Cd2YNbO6 [Cc] by MACE-MPA-0 (machine-learned potential) → bulk elastic modulus 64 GPa
MnS [R-3m] by r2SCAN → maximum local spin moment 4.267 μB; vs lab value: MnS (α, Fm-3m): ordered moment = 5 μB (for Mn, 4.2 K)
Na2ZnSiO4 [Pc], +1.2% biaxial strain in the (001) plane by r2SCAN → E$_{strain}$ 0.785 meV/atom, avg. in-plane stress (+ = tension) 0.868 GPa
FeAl3B6O15 [R3] by PBE+U → a 11.75 Å, unit cell dimension c 6.564 Å
HfZr2Ti3N6 [P3m1] by PBEsol → electronic DOS in a window of about ±0.4 eV centered on the Fermi energy 0.376 states/eV per atom
ordered Cd$_{0.5}$Zn$_{0.5}$PS$_{3}$ [C2], (001) biaxial strain, ε$_{∥}$ = +2%, ε$_{⊥}$ = 0 by PBE+D3(BJ) (remark: doubtful) → hole effective mass (harmonic mean over directions) 0.899 m_0
PtPdSi [Amm2] by LAK → electronic DOS in a window of about ±0.2 eV centered on the Fermi energy 0.199 states/eV per atom
ordered Hf$_{0.25}$Zr$_{0.5}$Ti$_{0.25}$N [P4mm] by MACE-MPA-0 (machine-learned potential) → bulk elastic modulus 263 GPa
TiAl [P$\bar{6}$m2], (0001)-plane biaxial strain: +2% by PBEsol → volume per atom 16.7 Å³ per atom
LaInN$_{2}$ [P4/mmm], under an applied pressure of 3 GPa by r2SCAN+rVV10 → electronic DOS in a window of about ±0.2 eV centered on the Fermi energy 0.234 states/eV per atom, average electron speed at the Fermi level 2.896 10⁵ m/s
w-InN by PBE → mass per unit volume 6.638 g cm⁻³, mean nearest-neighbour distance 2.185 Å, a 3.584 Å, unit cell dimension c 5.795 Å, mean In-site bond distance (CN = 4) 2.188 Å; vs lab value: density = 6.88 g/cm³, a = 3.54, c = 5.71 Å (wurtzite)
ordered CdS$_{0.6}$Se$_{0.4}$ [Cm] by PBE → shortest Cd–X distance (X in the first shell) 2.565 Å, longest center-to-vertex distance in the Cd coordination polyhedron 2.680 Å
Nb$_{5}$CN$_{4}$ [P$\bar{6}$m2] by PBE (remark: doubtful: it includes the strain energy of another functional's geometry) → formation energy -0.99 eV atom⁻¹
ZrB2 [P6/mmm], on the lattice of AlB2 by revPBE → electronic DOS in a window of about ±0.2 eV centered on the Fermi energy 0.091 states/eV per atom
hexagonal CdTe [P6$_{3}$mc], under uniaxial strain of +1.5% in the [1$\bar{1}$00] direction by PBE → E$_{strain}$ 0.975 meV/atom, uniaxial normal stress (compression negative) 0.577 GPa
FeBr$_{3}$ [R$\bar{3}$], (0001)-plane biaxial strain: -1.2% by rVV10 (remark: without LO-TO splitting) → maximum zone-center phonon frequency (no LO-TO splitting) 205 1/cm
B2 KI, (110)-plane biaxial strain: +2.4% by PBE → softest optical mode frequency at q = 0 (negative if unstable) 44.87 1/cm, mean electronic dielectric constant ε$_{∞}$ 3.173, static refractive index n(0) averaged over directions 1.781; vs lab value: unstrained KI (Fm-3m): refractive index = 1.6201 (at 10020 nm, 298 K); unstrained KI (phase not stated): electronic permittivity = 2.68 (at 5 K or lower)
A15 V3Sb [Pm-3n] by PBE → volume per atom 15.0 Å³ per atom; vs lab value: volume = 14.71 Å³/atom (diffraction)
Pt$_{3}$PdSi$_{2}$ [Amm2], (010)-plane biaxial strain: -2% by MACE-MPA-0 (machine-learned potential) → volume per atom 14.6 Å³ per atom
K2Ge2Se5 [P21/m] by PBE → electron effective mass m* 0.37 m_0
Cu$_{2}$NiAg [F$\bar{4}$3m], under an applied pressure of 10 GPa by PBEsol → volume per atom 11.9 Å³ per atom
InGaN2 [P-4m2], +1% uniaxial strain along [110] by GFN1-xTB (tight binding) → volume per atom 14.9 Å³ per atom
YVSe$_{4}$ [P$\bar{6}$m2], using the BiVSe$_{4}$ cell parameters by LDA (remark: doubtful) → DOS at the Fermi level 0.877 states/eV per atom
SnCuPF [P4/mmm] by LDA+U → electronic DOS in a window of about ±0.2 eV centered on the Fermi energy 0.124 states/eV per atom
Na$_{8}$IrPtO$_{8}$ [P4/m] by PBEsol → volume per atom 13.2 Å³ per atom
Ti$_{3}$Co$_{2}$Al$_{2}$ [C2/m], (001) biaxial strain, ε$_{∥}$ = +1.5%, ε$_{⊥}$ = 0 by MACE-MPA-0 (machine-learned potential) → E$_{strain}$ 6.037 meV/atom, avg. in-plane stress (+ = tension) 4.360 GPa
ZrGeO$_{4}$ [P$\bar{4}$m2] by LDA → mass per unit volume 6.152 g cm⁻³, mean nearest-neighbour distance 1.938 Å, a 3.407 Å, unit cell dimension c 5.298 Å, mean Ge-site bond distance (CN = 8) 2.141 Å
Pb2Sn2SeSTe2 [Pm], +1% biaxial strain in the (001) plane by PET-OMAD-S (machine-learned potential) → E$_{strain}$ 0.919 meV/atom, avg. in-plane stress (+ = tension) 0.483 GPa
InGa$_{2}$P$_{3}$ [I$\bar{4}$m2] by r2SCAN+D3(BJ) → electron effective mass m* 0.15 m_0
T2-Ta$_{5}$B$_{2}$Si by PET-OMat-S (machine-learned potential) → bulk elastic modulus 244 GPa
Ca$_{2}$TiMnO$_{6}$ [Fm$\bar{3}$m] by SevenNet-0 (machine-learned potential) (remark: not the ground state) → Voigt–Reuss–Hill shear modulus 81.61 GPa, modulus of elasticity (Hill average) 206.9 GPa, stiffness matrix element C11 261.4 GPa, stiffness matrix element C12 91.59 GPa, stiffness matrix element C44 79.48 GPa, Hill-averaged Poisson ratio 0.267
ordered MgS$_{0.8}$Se$_{0.2}$ [R3m] by PET-MAD-S 1.6 (machine-learned potential) → volume per atom 23.4 Å³ per atom